DFT results

NiAs-type manganese monoselenide (P6_3/mmc) was studied in HSE06, where its calculated E_gap equals 2.11 eV. When MnSe (NaCl type, Fm-3m) is measured, the band gap is 2.5 eV.

Within r2SCAN, SnCs2Br3F3 (P2_13) is found to have a net magnetization of 0.00 μB per atom.

CdMg5S6 (C2/m) was studied in HSE06, where its average volume per atom equals 18.0 Å3/atom.

L12 ZnCu3 (spin-orbit: if heavy) was studied in r2SCAN, where its line resistivity at 8 nm linewidth and 300 K (square cross-section, r2SCAN with any spin-orbit coupling correction) equals 11.4 μΩ·cm.

Within r2SCAN, Mo2TaS6 (Cmcm) is found to have a heat of formation of -1.05 eV/atom.

samarium disulfide (SmS2) (P2_1/c) (temperature: 300) was studied in Boltzmann equation in PET-OMat, on a structure that the potential relaxed and DFT didn't, where its κ_C/(κ_P + κ_C) at room temperature (phonon BTE, ML potential) equals 5.25 %, its four-phonon scattering fraction for heat-carrying phonons at room temperature (BTE, MLIP) equals 5.5 %, its phonon mean-free-path at a normalised accumulated thermal conductivity of 0.5 at room temperature (Peierls–Boltzmann equation, ML interatomic potential) equals 17.8 nm, its lattice contribution to the a-axis thermal conductivity at room temperature (MLFF + BTE) equals 2.41 W/(m K), its lattice thermal conductivity κ_b at room temperature from BTE calculations with an ML potential equals 2.95 W/(m K) and its phonon thermal conductivity along the c axis at room temperature from the BTE with an ML potential equals 2.71 W/(m K).

Within r2SCAN, Ti3NbC4 (I4/mmm) is found to have a calculated E_gap of 0.00 eV.

The (01-12) face of AgYO2 (R-3m) was studied in r2SCAN, where its specific surface energy equals 0.78 J m⁻².

CdPb3S4 (Pm-3m) was studied in r²SCAN+rVV10, where its bulk modulus K equals 63 GPa.

Al2ScLuO6 (Ibca) was studied in r2SCAN, where its bulk modulus K equals 183 GPa.

Ni6FeMn (Fm-3m) (elements: Fe and Mn) was studied in r2SCAN, where its formation energy E_f of the most favorable Fe–Mn swap defect equals -0.03 eV.

Within r2SCAN, Tl2Ba2Mg11Sb2F34 (P-1) is found to have a mass density of 4.62 g cm⁻³, a decomposition energy ΔE_d (compound minus competing phases) of 38 meV/atom and a cohesive energy of 4.71 eV/atom.

ZnNiSe2 (Pmm2) was studied in HSE06, where its calculated E_gap equals 1.15 eV.

AgPd (P6_3/mmc) was studied in r2SCAN, where its heat of formation equals -0.07 eV/atom.

Within r2SCAN, CuAl4As3Te2 (I-4m2) (temperature: 300) is found to have a lattice contribution to the thermal conductivity at room temperature, maximized over direction (Boltzmann equation, r2SCAN functional) of 18.92 W/(m K), a Tr(κ_L)/3 of the isotopically pure material at room temperature (BTE, r2SCAN functional) of 15.42 W/(m K), a 4ph scattering rate Γ_4ph normalised by the total rate for heat-carrying modes at room temperature (BTE with r2SCAN force constants) of 17.3 %, a phonon mean-free-path at a normalised accumulated thermal conductivity of 0.5 at room temperature (Peierls–Boltzmann equation, r²SCAN) of 79.0 nm, a lattice thermal conductivity along the a axis at room temperature from the Boltzmann transport equation with r2SCAN of 18.92 W/(m K) and a lattice thermal conductivity along the b axis at room temperature (BTE, r2SCAN) of 18.92 W/(m K).

Na4YSb3Se8 (R-3m) was studied in r²SCAN, of the electrons alone, at long wavelengths, where its Δn equals 0.856 and its refractive index n equals 2.979.

Al5Sc3O12 (Ia-3d) was studied in HSE06, where its average volume per atom equals 9.9 Å3/atom.

Ni4Nb2O9 (P-3c1) (gap: own, wavelength: 193, period: 100, width: 30, height: 150) was studied in r²SCAN+U, with independent particles, where its index of refraction of the film at 193 nm equals 2.06 and its extinction coefficient κ of the film at a wavelength of 193 nm equals 0.99.

AlAuTe2 (I-42d) (temperature: 600, bands: hse06, carriers: holes, doping: 19) was studied in strained cells' stresses (r²SCAN), where its longitudinal modulus used as AMSET input equals 84 GPa.

ordered In0.25Ga0.75S (P3m1) was studied in HSE06, where its calculated E_gap equals 2.19 eV.

Within r2SCAN, rock-salt cobaltous oxide (Fm-3m) is found to have a mass density of 6.58 g cm⁻³, a decomposition energy ΔE_d (compound minus competing phases) of 120 meV/atom and a cohesive energy of 4.86 eV/atom. As measured, it has a density of 6.44 g/cm³ (single crystal, 298 K) and a cohesive energy of 911.8 kJ/mol, or 4.725 eV per atom (298.15 K, atomisation enthalpy at 298 K).

Within HSEsol, IrB (F-43m) is found to have a calculated minimum direct band gap of 0.53 eV, a calculated band gap with SOC of 0.00 eV, a mass density of 13.45 g cm⁻³ and a decomposition energy ΔE_d (compound minus competing phases) of 414 meV/atom.

Within r²SCAN+U, lithium nickel dioxide (LiNiO2) (C2/m) is found to have an elastic shear modulus of 89 GPa and a Young's modulus of 219 GPa.

BiMg4CaSrSb3 (P2_1/m) was studied in r2SCAN, where its net magnetization equals 0.00 μB per atom.

Within Boltzmann transport in two models of scattering (r²SCAN's bands fitted to HSE06's, with spin-orbit coupling), GaTlTeS (Fmmm) (temperature: 900, bands: hse06, doping: 19) is found to have a two-signed Seebeck coefficient at 900 K of 10 μV K⁻¹.

Within HSE06, chalcopyrite magnesium silicon diphosphide is found to have a calculated E_gap of 1.99 eV. When it is measured, the band gap is 2.03 eV (chalcopyrite, 298 K, pseudodirect, E perpendicular to c, photoconductivity).

Within r2SCAN, the (0001) face of Sr2K3P (P-3m1) is found to have a specific surface energy of 0.12 J m⁻².

Within HSE06, Pb4La2O7 (P-1) is found to have an average volume per atom of 21.0 Å3/atom. In experiments on it, the volume is 19.57 Å³/atom (293 K, diffraction).

NbZnLaCaN4 (I-4) was studied in r2SCAN, where its calculated Kane energy at the minimum direct band gap equals 0.16 eV.

Within phonons at Γ and the response to a field (r²SCAN+rVV10), In2HgTe4 (R3) (temperature: 600, bands: hse06, carriers: holes, doping: 19) is found to have a static dielectric constant used in AMSET of 12.7 and an effective polar optical phonon energy ħω_po of 13 meV.

bismuth monosulfide (BiS) (Fm-3m) was studied in PBEsol, where its mass density equals 7.96 g cm⁻³, its decomposition energy ΔE_d (compound minus competing phases) equals 200 meV/atom and its Fermi-level density of states equals 0.75 per eV per atom. In the lab, BiS (phase not stated) shows a density of 7.7 g/cm³.

NiNb2O6 (P42/n) was studied in derived from displacements and Berry phases for the dielectric response (r²SCAN+U), where its mean polar phonon frequency equals 230 cm-1.